DFT results

compound	space group	system	observed	method	remark	result
Y2HgSe4	P2/c	-	-	r2SCAN+rVV10	-	ΔE_f -1.6 eV per atom
SrNa2O2	P-3m1	-	-	hybrid DFT (HSE06)	-	calculated band gap 4.3 eV
SbOCl	P4/nmm	(001) surface	-	HSE06, with the vacuum from r2SCAN+rVV10	-	HSE06 E_vac − E_VBM at the most stable surface 7.56 eV; depth of the HSE06 conduction band minimum below the vacuum level 4.86 eV
MgSb2As2	P41212	H_i defect	-	r2SCAN, against HSE06's band edges	-	interstitial hydrogen acceptor energy E_A − E_V 0.94 eV
W2Ba5O11	C2/m	H_i defect	-	r2SCAN+rVV10, against HSE06's band edges	-	interstitial hydrogen donor depth E_C − E_D 1.24 eV; acceptor ionization energy ΔE_A from the valence band edge 2.99 eV; deepest defect energy level (above the VBM or below the CBM, whichever is closer) 1.24 eV
LaRhSi2As	I4mm	-	-	DFT (r2SCAN)	-	cell volume per atom 19 Å3/atom
(10-17)-oriented MoTaC2 surface	R-3m	-	-	r2SCAN+rVV10	-	specific surface energy 2.1 J/m^2
AlBe4LiN4	P-3m1	-	-	DFT (r2SCAN)	-	ΔE_f -1.2 eV per atom
GaLiGeO4	P4122	-	GaLiGeO4 (R-3): volume 12.41 Å³/atom (diffraction)	r2SCAN+rVV10	-	cell volume per atom 9 Å3/atom
KPt2P2	C2/m	(11-1) surface	-	DFT (r2SCAN)	-	specific surface energy 0.4 J/m^2
indium orthoarsenate	P2/c	-	-	hybrid DFT (HSE06)	-	calculated band gap 3.2 eV
Ce4H(NH2)3N4	Cm	-	-	DFT-PBEsol	-	ΔE_f -0.9 eV per atom
thallium bismuth ditelluride	R-3m	-	-	DFT (r2SCAN)	-	cell volume per atom 36 Å3/atom
SnS with 10% SnSe, doped with 10^19.42 cm⁻³ Li, grown at 200 °C with anion share 1 and 10^−1.5 bar of hydrogen, annealed at 200 °C	-	-	-	r2SCAN	hydrogen from H2 or its compound with the anion, whichever gives it the lower chemical potential; an upper limit	log10 of the compensating charge density in cm⁻³ 12
RbBeAs	P63/mmc	(11-20) surface	-	r2SCAN+rVV10	-	ionization potential (IP) 3.5 eV
HgCu2YP2	P-3m1	-	-	DFT (r2SCAN)	-	D_calc 7.19 g cm⁻³; cohesive energy 3.72 eV per atom; total density of states (TDOS) at E_F 0.613 per eV per atom